Simulation summary

compound & symmetry & case & functional & result & experimental value \\
\hline
Er₂MnC₄ & Ibam & - & DFT-PBE & heat of formation -0.3 eV/atom & - \\
Mo₅Ag & P2/m & - & MACE-MPA-0 (machine-learned potential) & lowest Γ-point phonon frequency excluding acoustic modes (imaginary reported as negative) 68.93 cm⁻¹ & - \\
SnSrTi₂O₆ & P4mm & - & DFT-PBEsol & atomic volume 12 A^3/atom & - \\
Tl₃AsS₃ & R3m & pressurized to 0.5 GPa & DFT-PBE & average electron effective mass 0.40 m_e & - \\
SnSi₄C₅ & I4̄m2 & - & GFN1-xTB (tight binding) & calculated minimum vertical band gap 2.148 eV & - \\
Ga₂SeS & P6₃mc & -1% [11̄00] uniaxial strain & mBJ & calculated minimum vertical band gap 2.338 eV & - \\
Ni₉In₃C & P4/mmm & - & MACE-MPA-0 (machine-learned potential) & c44 82.12 GPa; VRH Poisson's ratio 0.310; polycrystalline longitudinal elastic wave velocity vl 5.230 km/s; S-wave velocity of the polycrystalline material 2.746 km/s; Debye characteristic temperature from elastic data 393.5 K & - \\
YLuAl₂O₆ & P3̄m1 & (0001) in-plane biaxial strain of -3.6% & HSE06@PBE & calculated bandgap 5.9 eV & - \\
wurtzite BP & P63mc & at 2.5 GPa & PET-MAD-S 1.6 (machine-learned potential) & atomic volume 12 A^3/atom & BP (F-43m) at ambient pressure: volume = 11.77 Å³/atom (diffraction) \\
GeSiCSn & Cm & pressurized to 5 GPa & PET-MAD-S 1.6 (machine-learned potential) & atomic volume 17 A^3/atom & - \\
Mg₂GaAl₃O₈ & Cm & uniaxially strained by +2.4% along [010], zero transverse strain & DFT-PBEsol & hole effective mass (harmonic mean over directions) 1.143 m_e; total energy per atom referenced to zero strain 4.562 meV atom⁻¹; uniaxial tensile stress (negative in compression) 6.327 GPa & - \\
rock-salt SrSe & Fm3̄m & (001) in-plane biaxial strain of +3% & GW (G₀W₀@PBE) & calculated bandgap 3.5 eV & unstrained SrSe (NaCl type, Fm-3m): band gap = 3.81 eV (single crystal, 2 K, indirect, X conduction band to Γ valence band) \\
TaNb₂N₃ & C2/m & - & WC & density of states within about 0.4 eV of the Fermi energy 0.384 states/eV per atom & - \\
β-Sn₃N₄ & - & -4.5% [0001] uniaxial strain & DFT (r2SCAN) & calculated bandgap 0.5 eV & unstrained Sn3N4 (Fd-3m): band gap = 1.6 eV (powder, soft X-ray absorption and emission spectroscopy) \\
GaBSb2 & C2/m & - & SevenNet-0 (machine-learned potential) & lowest Γ-point phonon frequency excluding acoustic modes (imaginary reported as negative) 55.34 cm⁻¹ & - \\
MgSn₅As₄ & P4̄2m & - & rSCAN & calculated bandgap 0.0 eV & - \\